Simulation summary

## rhombohedral Sb(TeO3)Cl [R32]
HSE06 results
calculated direct band gap: 4.14 eV

## orthorhombic ScCrF5 [Pnma]
r²SCAN+U results
calculated direct band gap: 2.59 eV

## tetragonal ordered Cd0.5Zn0.5Se [I-42d]
HSE06 results
calculated direct band gap: 1.86 eV
expt.: Cd0.5Zn0.5Se (alloy, F-43m): band gap = 2.1 eV (experimental value quoted from Adachi's 2009 compilation)

## CuMo2F8 [P2/m]
r²SCAN+U results
calculated direct band gap: 0.96 eV

## monoclinic Li2CuVO4 [Pc]
r²SCAN+U results
calculated direct band gap: 1.46 eV

## monoclinic Rb3Fe2GaO6 [P2_1]
HSE06 results
calculated direct band gap: 4.43 eV
calculated density: 4.32 g/cc

## triclinic Ni6CoMn8O23F [P1]
HSE06 results
calculated direct band gap: 2.29 eV
calculated density: 5.68 g/cc
energy relative to the most stable decomposition products: 41 meV per atom

## HgAsO3 [P-31m]
HSE06 results
calculated direct band gap: 2.92 eV

## monoclinic SiO2 [C2]
HSE06 results
calculated direct band gap: 7.71 eV
expt.: SiO2 (P42/mnm): optical gap = 8.75 eV (single crystal, 290 K, optical absorption threshold)

## rhombohedral Rb2HfW3O12 [R-3m]
HSE06 results
calculated direct band gap: 4.02 eV
calculated SOC-corrected band gap: 3.75 eV

## tetragonal BaS3 [P4bm]
HSEsol results
calculated direct band gap: 2.34 eV
calculated SOC-corrected band gap: 2.27 eV
calculated density: 4.02 g/cc
energy relative to the most stable decomposition products: 32 meV per atom
expt.: BaS3 (P-421m): optical gap = 2.6 eV (give or take 0.1, at room temperature, from a Tauc plot of transmittance, on a polycrystalline film), band gap = 2.51 eV (nanostructure, diffuse reflectance), density = 3.94 g/cm³

## Sn2RuSe6 [Pm]
r²SCAN+rVV10 results
calculated direct band gap: 0.34 eV

## orthorhombic CsAl2I7 [Pnma]
HSE06 results
calculated direct band gap: 3.83 eV
calculated SOC-corrected band gap: 3.56 eV

## rhombohedral ordered GeTe0.25Se0.75 [R3m]
r²SCAN+rVV10 results
calculated direct band gap: 0.22 eV

## orthorhombic MnO [Pca2_1]
HSE06 results
calculated direct band gap: 2.03 eV
calculated density: 4.34 g/cc
energy relative to the most stable decomposition products: 21 meV per atom
expt.: MnO (Fm-3m): density = 5.4 g/cm³ (given as specific gravity)

## triclinic La2(Te2O5)(SO3)(SO4) [P1]
r²SCAN+rVV10 results
calculated direct band gap: 2.58 eV

## monoclinic CrZrSe3F [P2_1/m]
r²SCAN+rVV10 results
calculated direct band gap: 0.90 eV

## ScAlNb2Te6 [Cm]
r²SCAN+rVV10 results
calculated direct band gap: 0.39 eV

## triclinic LaTiVO6 [P-1], spin-unpolarized
r2SCAN results
calculated direct band gap: 3.53 eV

## monoclinic Ba2NiPdO5 [P2_1/c]
r²SCAN+U results
calculated direct band gap: 1.26 eV

## triclinic Sr4Y4(P2Se6)Se8 [P-1]
r2SCAN results
calculated direct band gap: 2.14 eV

## monoclinic TeS7 [P2_1]
HSE06 results
calculated direct band gap: 2.75 eV

## rhombohedral AgAlTi2O6 [R-3]
r2SCAN results
calculated direct band gap: 2.68 eV

## orthorhombic YScO3 [Ibca]
HSE06 results
calculated direct band gap: 5.64 eV